Calculated properties

crystal	symmetry	case	method	remark	result	measured
AgCuAl6	P4/mmm	-	PET-OMAD-S (machine-learned potential)	-	ΔE_f 0.0 eV per atom	-
CaCo4Ga8	I4/mmm	-	PBE	-	net magnetization 0.0 μB per atom	-
NaMg2As2	R-3m	-	r2SCAN+rVV10	-	V/N 23 Å³/atom	-
Ag2CdSiSe4	I-4	-	PET-MAD-S 1.6 (machine-learned potential)	-	ΔE_f -0.4 eV per atom	-
Li2TaNbO6	R3	-	mBJ	-	theoretical direct band gap 4.434 eV	-
Cd2ZnTe3	Cm	-	BLYP+D3	-	ΔE_f -0.4 eV per atom	-
ordered In0.5Ga0.5N	P3m1	+2.4% shear, axes [0001] and [1-100]	HSE06@PBE	-	theoretical band gap E_g 1.3 eV	In0.5Ga0.5N (alloy, wurtzite, P63mc): band gap = 1.75 eV (film, 295 K, optical absorption)
Zr2NbCN2	I4mm	-	PBEsol	doubtful	ΔE_f -1.4 eV per atom	-
ordered Sn0.25Ge0.75O2	C2	-	PBE	-	V/N 16 Å³/atom	-
ordered NiS0.5Se0.5	R-3m	-	revPBE	-	DOS near E_F (about ±0.4 eV) 0.748 states/eV per atom	-
ordered Ge0.625Si0.375	Pmm2	-	TPSS	doubtful: it includes the strain energy of another functional's geometry	ΔE_f 0.0 eV per atom	-
hexagonal tungstic oxide	P6/mmm	-	PBE0@PBE	-	theoretical band gap E_g 2.9 eV	WO3 (P6/mmm): band gap = 2.81 eV (nanostructure, UV-vis diffuse reflectance)
cobalt monoarsenide	P63mc	-	r2SCAN	doubtful	K_0 109 GPa	CoAs (MnP-type orthorhombic, Pnma): bulk modulus = 123 GPa (high-pressure diffraction)
MnAg	Pm-3m	-	LDA	not the ground state	theoretical band gap E_g 0.0 eV	-
rock-salt silver(I) bromide	-	-	GW (G0W0 from PBE)	-	theoretical band gap E_g 1.8 eV	band gap = 2.71 eV (indirect)
GdPtBi	P42/mmc	-	PBEsol	-	mass density 12.04 g/cm³; average nearest-neighbor distance ⟨d_NN⟩ 2.935 Å; unit cell dimension a 4.649 Å; unit cell dimension c 7.167 Å; Gd-site bond length averaged over the 10 nearest neighbours 3.206 Å	-